Calculated properties

compound; space group; case; theory; remark; result; experimental value
Ag₂CdSiS₄; Pmn2₁; ε_biax = +2.4% in the (010) plane; r2SCAN; -; volume per atom 23 Å3/atom; -
LaBiO₄; C2/c; -; PBEsol; -; Debye characteristic temperature from elastic data 354.5 K; -
TiNiSb; P4/nmm; -; r2SCAN; without LO-TO splitting; highest-frequency Γ mode without LO–TO splitting 247 cm-1; -
TiNbMg; Imm2; -; HSE06; -; calculated energy gap 0.0 eV; -
Mg₆IrRh₂; P3̄m1; -; LAK; -; calculated energy gap 0.0 eV; -
BaLuTe2; R-3m; on the lattice of BaLaTe2; PBEsol; -; "density of electronic states g(E) within roughly 0.2 eV on either side of the Fermi level 0.500 states/eV per atom; mean carrier speed at the Fermi energy 5.250 10⁵ m/s; polarization-averaged intraband plasma energy 3.582 eV; ab-plane unscreened plasma frequency 3.719 eV; free-carrier plasma energy in the c direction 3.289 eV; ρ0λ averaged over transport directions 23.53 10⁻¹⁶ Ω m²"; -
HfTiNbSe₆; R3; -; OFR2; doubtful: it includes the strain energy of another functional's geometry; enthalpy of formation -1.2 eV atom⁻¹; -
Hf₂ZrS₂Se₄; C2/m; -; r²SCAN+D3(BJ); -; enthalpy of formation -1.7 eV atom⁻¹; -
Cd5S3SeTe; R3m; -; r2SCAN; -; calculated energy gap 0.3 eV; -
CdAgPO₄; I4̄; -; r2SCAN; -; "lowest zone-center optical phonon frequency (negative if imaginary) 55.28 cm-1; relative permittivity εr (electronic contribution, averaged over directions) 2.962; zero-frequency electronic refractive index (directional average) 1.721; birefringence (ne − no) -0.033"; -
MgRh3B; Pm-3m; -; PBEsol; -; "density of electronic states g(E) within roughly 0.2 eV on either side of the Fermi level 0.759 states/eV per atom; Hill-averaged shear modulus GH 107.7 GPa; E_VRH 273.6 GPa; stiffness matrix element C11 421.0 GPa; stiffness matrix element C12 87.21 GPa; stiffness matrix element C44 79.72 GPa"; -
TlAsSe2; R3m; -; AFQMC; -; atomization energy per atom 2.855 eV atom⁻¹; -
ordered In₀.₇₅Ga₀.₂₅Sb₀.₅As₁.₅; P3m1; same cell size and shape as In₃GaAl₂As₆; AM05; -; density of electronic states g(E) within roughly 0.4 eV on either side of the Fermi level 0.291 states/eV per atom; -
Hf₂ZrAg; P4/mmm; -; PBEsol; -; "stiffness matrix element C13 100.7 GPa; stiffness matrix element C33 152.6 GPa; stiffness matrix element C44 74.23 GPa; polarization-averaged intraband plasma energy 3.466 eV; ab-plane unscreened plasma frequency 3.689 eV; free-carrier plasma energy in the c direction 2.968 eV"; -
LaTiPt₂Ge₂; P3̄m1; -; SevenNet-l3i5 (machine-learned potential); -; "stiffness matrix element C44 19.94 GPa; Hill-averaged Poisson ratio 0.400; longitudinal sound speed in the polycrystalline material 3.816 km s⁻¹; aggregate shear-wave velocity VS 1.559 km s⁻¹; Debye characteristic temperature from elastic data 195.2 K"; -
ordered ScSb₀.₂As₀.₈; Immm; -; PBEsol; -; compression modulus 87 GPa; -
tetragonal hafnium oxide; -; under 5 GPa pressure; PET-OMat-S+D3(BJ) (machine-learned potential); -; "average κL at room temperature 6.012 W m-1 K-1; in-plane (⊥ c) lattice thermal conductivity at room temperature 6.338 W m-1 K-1; c-axis κ_lat at room temperature 5.360 W m-1 K-1; direction-averaged lattice contribution to the thermal conductivity at room temperature with every element isotopically pure 6.020 W m-1 K-1"; HfO2 (phase not stated) at ambient pressure: thermal conductivity = 1.7 W/(m K) (298 K, typical insulator ceramic, specific gravity 9.0), thermal conductivity = 1.14 W/(m K) (298 to 698 K), thermal conductivity = 1.73 W/(m K) (ceramic, density 9.0 g/cm3)
RbCd4P2As; R-3m; -; AM05; -; calculated energy gap 0.0 eV; -
CuF₃ (copper(III) fluoride); P6₃22; ε_biax = -2% in the (101̄0) plane; PET-MAD-S 1.6 (machine-learned potential); without LO-TO splitting; highest-frequency Γ mode without LO–TO splitting 552 cm-1; -
HfTaRh6; P4/mmm; -; r2SCAN; -; "phonon-limited basal-plane resistivity at room temperature 8.723 μΩ-cm; phonon-limited electrical resistivity ρc at room temperature 9.313 μΩ-cm; electron-phonon coupling parameter 0.264; average distance an electron travels between collisions at room temperature 11.86 nm"; -
ordered Ga₀.₅Al₀.₅P; R3m; +1.5% equibiaxial strain in (0001), other strain components zero; r2SCAN; -; "average nearest-neighbor distance 2.378 Å; minimum first-shell distance around Ga 2.379 Å; longest Ga bond length in the first coordination shell 2.395 Å"; -
Ta₅NbN₆; P6̄; -; r²SCAN+SOC; doubtful; density of electronic states g(E) within roughly 0.4 eV on either side of the Fermi level 0.095 states/eV per atom; -
YScAuAg; F4̄3m; -; LDA; -; "density of electronic states g(E) within roughly 0.2 eV on either side of the Fermi level 0.764 states/eV per atom; mean carrier speed at the Fermi energy 3.971 10⁵ m/s"; -
YTi₂Al₄; I4/mmm; -; r2SCAN; -; "crystallographic density Dx 3.791 g/cm³; average nearest-neighbor distance 2.732 Å; a 6.867 Å; lattice constant c 5.435 Å; average nearest-neighbor distance at the 10-coordinate Ti site 2.810 Å"; -
ordered Bi₂Te₁.₅S₁.₅; Pmn2₁; -; HSE06+D3(BJ); -; calculated Eg^dir 1.249 eV; Bi2Te1.5S1.5 (alloy, R-3m): band gap = 0.2 eV (ARPES at 10-80 K)
Fe₅Sn; Cmmm; -; PBEsol; -; compression modulus 158 GPa; -
NbPt₂; Immm; +3% uniaxial deformation along [010], cell otherwise fixed; r2SCAN; without LO-TO splitting; highest-frequency Γ mode without LO–TO splitting 175 cm-1; -
La₃In₂; I4/mmm; -; MS0; -; density of electronic states g(E) within roughly 0.2 eV on either side of the Fermi level 1.239 states/eV per atom; -
AlSi; P2₁/m; -; r²SCAN-L; doubtful: it includes the strain energy of another functional's geometry; enthalpy of formation 0.3 eV atom⁻¹; -
RbLiHgF₆; P312; same cell size and shape as KLiHgF₆; PET-MAD-S 1.6 (machine-learned potential); without LO-TO splitting; highest-frequency Γ mode without LO–TO splitting 482 cm-1; -
MgZnGa; F4̄3m; -; PBEsol; -; compression modulus 57 GPa; -
Ti₆RhNi; Pm3̄; -; PBEsol; -; density of electronic states g(E) within roughly 0.2 eV on either side of the Fermi level 1.310 states/eV per atom; -